Crystal, Space group, System, Theory, Driving force to decompose in water at pH 7 and 1.23 V [eV per atom], Share of its atoms other than O and H that dissolve or leave as gas at pH 7 and 1.23 V [%], "Volume of the solids with oxygen that it turns into at pH 7 and 1.23 V, over its own"
LiIO₄, "P2₁/c, No. 14", pH: 7, "a Pourbaix diagram (r²SCAN, with tabulated energies of ions and oxides)", 0.26, 100, 0.0